Computed values

Calculations on PbGe3 (P-4m2) (biaxially strained by +0.5% in the (110) plane) with PET-OMat-S (machine-learned potential) yield a mean atomic volume of 28.7 Å3/atom.
Calculations on Ti5C2N3 (Immm) with SevenNet-0 (machine-learned potential) yield a GH of 155.4 GPa, a Hill-averaged Young's modulus of 394.2 GPa, a Poisson's ratio νH in the Hill approximation of 0.268, an aggregate compressional wave velocity VP of 9.750 km/s, a polycrystalline shear wave velocity of 5.487 km/s and a Debye temperature ΘD from the average sound velocity of 848.7 K. Measurements on Ti5C2N3 (alloy, Fm-3m) find a Young's modulus of 459 GPa (298 K, sound velocity) and a Poisson's ratio of 0.212 (298 K, sound velocity). Measurements on TiC0.40N0.60 (rocksalt (B1), Fm-3m) find a shear modulus of 200 GPa (ceramic, 300 K, surface Brillouin scattering).
With SG4, we obtain for K2ZrCu2S4 (C2/m) (remark: doubtful: it includes the strain energy of another functional's geometry) a formation energy of -1.08 eV atom⁻¹.
With HSE06 hybrid DFT, we obtain for Pb4SSe2Te (R3m) (R3m ordering, 10% unlike pairs) a mean atomic volume of 29.9 Å3/atom.
Calculations on CdCr2Te4 (Fd-3m) with DFT (PBEsol) yield a mean atomic volume of 27.1 Å3/atom.
With r²SCAN+rVV10, we obtain for VTe2 (Pa-3) a mean atomic volume of 25.7 Å3/atom. As measured, VTe2 (C2/m) has a volume of 24.47 Å³/atom (diffraction).
Calculations on TiRhCoPb (R3m) with DFT (PBEsol) yield a mass density of 11.33 g/cc, a mean NN distance of 2.693 Å, an a-axis lattice constant of 4.414 Å, a cell length c of 10.86 Å and an average of the 8 shortest interatomic distances from the Pb site of 2.707 Å.
With rev-vdW-DF2, we obtain for Ge2ZrF8 (C2/m) (-0.5% uniaxial strain parallel to [010]) (remark: doubtful) an electron band mass of 1.32 m0.
With DFT-LDA, we obtain for Hg2C (Fm-3m) a DOS near EF (about ±0.2 eV) of 0.347 states/eV per atom and a mean Fermi speed of 4.617 10⁵ m/s.
Calculations on Sb7AlN4P4 (P3m1) (on the lattice of In7AlN4P4) with DFT (PBEsol) yield a computed electronic band gap of 0.00 eV.
With BEEF-vdW, we obtain for FePd6Ni2 (Fmmm) (biaxially strained by +1.2% in the (001) plane) a DOS near EF (about ±0.2 eV) of 0.869 states/eV per atom, a near-EF spin polarization of -59.83 % and a maximum site-projected spin moment of 3.172 μ_B.
With r2SCAN meta-GGA, we obtain for BaCaSr2Zn2Bi4 (Cm) (biaxially strained by +1.5% in the (001) plane) a mean atomic volume of 34.5 Å3/atom.
With r²SCAN-L, we obtain for MgAlBr6 (Fm-3m) a mean atomic volume of 33.3 Å3/atom.
With BEEF-vdW, we obtain for Co3Au3Sn2 (P-4m2) (remark: doubtful: it includes the strain energy of another functional's geometry) a formation energy of 0.20 eV atom⁻¹.
With DFT-LDA, we obtain for Cu (Fm-3m) (-1.5% uniaxial strain parallel to [001]) a mean atomic volume of 10.9 Å3/atom. As measured, unstrained Cu (Fm-3m) has a volume of 11.81 Å³/atom (diffraction).
With PBEsol+SOC, we obtain for Sn2VSe5S (Cm) a computed electronic band gap of 0.00 eV.
Calculations on CuSi2 (Fm-3m) with DFT (PBEsol) yield a mean atomic volume of 14.7 Å3/atom.
Calculations on Rb5AgAs2 (R-3m) with r2SCAN meta-GGA yield a formation energy of -0.44 eV atom⁻¹.
With MACE-MPA-0 (machine-learned potential), we obtain for UCo2In (Fm-3m) a lowest zone-centre optic mode frequency (negative when imaginary) of -47.44 1/cm.
Calculations on Al2SSeTe (P1) (P1 ordering, 52% unlike pairs) with PET-OMat-S (machine-learned potential) yield a mean atomic volume of 27.4 Å3/atom.
Calculations on YGe3 (Cmcm) (biaxially strained by +2% in the (100) plane) with r²SCAN+D3(BJ)-ATM yield a mean atomic volume of 20.9 Å3/atom.
With mBEEF, we obtain for Rh4AuMg3 (I41/amd) (at 5 GPa) a computed electronic band gap of 0.00 eV.
With OFR2, we obtain for EuSe2 (I4/mmm) a magnetic moment of 2.12 Bohr magnetons per atom. When EuSe2 (tetragonal, I4/mcm) is measured, the saturation moment per atom is 2.333 μB (single crystal, in a saturating field, 2 K, isothermal magnetisation).
With SevenNet-0 (machine-learned potential), we obtain for Ag2HgSnTe4 (Amm2) a mean atomic volume of 35.3 Å3/atom.